DFT results

Compound	Space group	System	Theory	Remark	Result	measured
B2 CuPd	Pm-3m	(001) plane strained biaxially by -2.4%	DFT (PBE)	doubtful	electronic density of states near the Fermi level (within about 0.2 eV) 0.694 states/eV per atom	-
half-Heusler GeInLi	-	-	DFT (PBEsol)	-	electronic density of states near the Fermi level (within about 0.2 eV) 0.040 states/eV per atom; isotropic shear modulus μ (Hill approximation) 36.73 GPa; aggregate Young's modulus Y (VRH) 87.97 GPa; stiffness matrix element C11 90.69 GPa; stiffness matrix element C12 27.37 GPa; stiffness matrix element C44 40.56 GPa	-
WC-type TaC	P-6m2	-	DFT (PBEsol)	-	electronic density of states near the Fermi level (within about 0.2 eV) 0.806 states/eV per atom; average electron speed at the Fermi level 3.764 10⁵ m/s; Drude ħω_p (rms average over x, y and z) 5.570 eV; intraband plasma frequency ωp (E ∥ ab) 5.976 eV; c-axis Drude plasma frequency 4.655 eV; (ρλ)_avg over directions 6.863 10⁻¹⁶ Ω m²	TaC (Fm-3m): plasma energy = 7.9 eV (fit to optical phase data)
ordered Sn0.125Si0.875	P3m1	constrained to the GeSi7 lattice	DFT-LDA	-	electronic density of states near the Fermi level (within about 0.2 eV) 0.107 states/eV per atom	-
BaSi2	R-3m	-	r2SCAN meta-GGA	-	electronic density of states near the Fermi level (within about 0.2 eV) 0.307 states/eV per atom; average electron speed at the Fermi level 3.674 10⁵ m/s; Drude ħω_p (rms average over x, y and z) 1.965 eV; c-axis Drude plasma frequency 2.074 eV; (ρλ)_avg over directions 49.89 10⁻¹⁶ Ω m²; bulk resistivity × MFP, basal plane 50.27 10⁻¹⁶ Ω m²	-
A15 GaNb3	Pm-3n	constrained to the Nb3Sb lattice	DFT (PBEsol)	-	electronic density of states near the Fermi level (within about 0.2 eV) 1.626 states/eV per atom	-
face-centered cubic Hf	-	-	r2SCAN meta-GGA	-	electronic density of states near the Fermi level (within about 0.2 eV) 1.347 states/eV per atom; average electron speed at the Fermi level 4.619 10⁵ m/s; Drude ħω_p (rms average over x, y and z) 6.084 eV; (ρλ)_avg over directions 6.789 10⁻¹⁶ Ω m²	-
4H-Ag	P63/mmc	initial symmetry P63/mmc	optB86b-vdW	-	electronic density of states near the Fermi level (within about 0.2 eV) 0.276 states/eV per atom	-
ordered W0.25Mo0.75	P4/mmm	constrained to the NbMo3 lattice	DFT-LDA	-	electronic density of states near the Fermi level (within about 0.2 eV) 0.585 states/eV per atom; average electron speed at the Fermi level 5.943 10⁵ m/s	-
HfRu	Pm-3m	constrained to the TiRu lattice	PBEsol+SOC	-	electronic density of states near the Fermi level (within about 0.2 eV) 0.231 states/eV per atom; average electron speed at the Fermi level 8.633 10⁵ m/s	-
Ca3GeN	Pm-3m	-	r2SCAN meta-GGA	-	electronic density of states near the Fermi level (within about 0.2 eV) 0.717 states/eV per atom	-
SrZn5	P6/mmm	on the lattice of LaZn5	optB88-vdW	-	electronic density of states near the Fermi level (within about 0.2 eV) 0.381 states/eV per atom	-
Ti	P6/mmm	-	AM05	-	electronic density of states near the Fermi level (within about 0.2 eV) 0.951 states/eV per atom; average electron speed at the Fermi level 2.317 10⁵ m/s	-
beta-AlCo	-	-	DFT-LDA	-	electronic density of states near the Fermi level (within about 0.2 eV) 0.389 states/eV per atom; average electron speed at the Fermi level 3.068 10⁵ m/s	-
InNTi2 MAX phase	-	-	PW91	-	electronic density of states near the Fermi level (within about 0.2 eV) 0.565 states/eV per atom	-
CuRhTi2	P4/mmm	constrained to the RhCuAl2 lattice	WC	-	electronic density of states near the Fermi level (within about 0.2 eV) 1.089 states/eV per atom	-
rocksalt CdO	-	(111) plane strained biaxially by +0.75%	DFT (PBE)	doubtful	electronic density of states near the Fermi level (within about 0.2 eV) 0.040 states/eV per atom	-
CrB-type BNi	-	-	LDA (VWN)	-	electronic density of states near the Fermi level (within about 0.2 eV) 0.283 states/eV per atom; average electron speed at the Fermi level 4.783 10⁵ m/s	-
ordered Ta0.5Nb0.5Si	P-6m2	-	DFT (PBE)	-	electronic density of states near the Fermi level (within about 0.2 eV) 0.850 states/eV per atom; average electron speed at the Fermi level 3.931 10⁵ m/s	-
AgPd2Sn	P-6m2	-	DFT (PBE)	-	electronic density of states near the Fermi level (within about 0.2 eV) 0.355 states/eV per atom; average electron speed at the Fermi level 6.768 10⁵ m/s	-
NaSn	P4/mmm	on the lattice of NaBi	DFT (PBEsol)	doubtful: the k-mesh, or the interpolation on it, may be too coarse	electronic density of states near the Fermi level (within about 0.2 eV) 0.498 states/eV per atom	-
AgAl2Ti	I-4m2	-	r2SCAN meta-GGA	-	electronic density of states near the Fermi level (within about 0.2 eV) 0.724 states/eV per atom; average electron speed at the Fermi level 4.126 10⁵ m/s; Drude ħω_p (rms average over x, y and z) 4.848 eV; intraband plasma frequency ωp (E ∥ ab) 4.388 eV; c-axis Drude plasma frequency 5.657 eV; (ρλ)_avg over directions 9.586 10⁻¹⁶ Ω m²	-
C2HfTiW	R3m	constrained to the HfVWC2 lattice	r2SCAN meta-GGA	-	electronic density of states near the Fermi level (within about 0.2 eV) 0.245 states/eV per atom	-
Ge2SrZn2	I4/mmm	-	r2SCAN meta-GGA	-	electronic density of states near the Fermi level (within about 0.2 eV) 0.177 states/eV per atom	-
PtIn2	Fm-3m	-	LAK	-	electronic density of states near the Fermi level (within about 0.2 eV) 0.378 states/eV per atom; average electron speed at the Fermi level 11.47 10⁵ m/s	-
AgMo	P4/nmm	constrained to the WMo lattice	DFT (PBEsol)	-	electronic density of states near the Fermi level (within about 0.2 eV) 0.763 states/eV per atom; average electron speed at the Fermi level 3.950 10⁵ m/s	-
AlB2-type B2V	P6/mmm	-	DFT (PBEsol)	-	electronic density of states near the Fermi level (within about 0.2 eV) 0.395 states/eV per atom; average electron speed at the Fermi level 4.998 10⁵ m/s; isotropic shear modulus μ (Hill approximation) 256.1 GPa; aggregate Young's modulus Y (VRH) 597.9 GPa; stiffness matrix element C11 710.9 GPa; stiffness matrix element C12 126.8 GPa	Young's modulus = 510 GPa
Pt2Si	I4/mmm	at 7.5 GPa	DFT (PBEsol)	-	electronic density of states near the Fermi level (within about 0.2 eV) 0.249 states/eV per atom; average electron speed at the Fermi level 10.36 10⁵ m/s; isotropic shear modulus μ (Hill approximation) 75.01 GPa; aggregate Young's modulus Y (VRH) 205.8 GPa; stiffness matrix element C11 358.7 GPa; stiffness matrix element C12 251.0 GPa	-
shandite Rh3Sn2S2	R-3m	-	DFT (PBEsol)	-	electronic density of states near the Fermi level (within about 0.2 eV) 0.572 states/eV per atom	-
VP	P63/mmc	on the lattice of TiP	DFT (PBE)	-	electronic density of states near the Fermi level (within about 0.2 eV) 1.187 states/eV per atom	-
hcp La	-	at a pressure of 4 GPa	DFT (PBEsol)	-	electronic density of states near the Fermi level (within about 0.2 eV) 1.554 states/eV per atom; average electron speed at the Fermi level 3.940 10⁵ m/s; Drude ħω_p (rms average over x, y and z) 6.284 eV; intraband plasma frequency ωp (E ∥ ab) 5.949 eV; c-axis Drude plasma frequency 6.904 eV; (ρλ)_avg over directions 6.922 10⁻¹⁶ Ω m²	-
CN2Ti2V	I4mm	-	DFT (PBE)	-	electronic density of states near the Fermi level (within about 0.2 eV) 0.445 states/eV per atom	-